DFT results

Experiment gives ScPt (Pm-3m) a volume of 17.45 Å³/atom (diffraction). We ran PET-OMAD-S (machine-learned potential) on B2 ScPt and found that its atomic volume is 17.3 A^3/atom.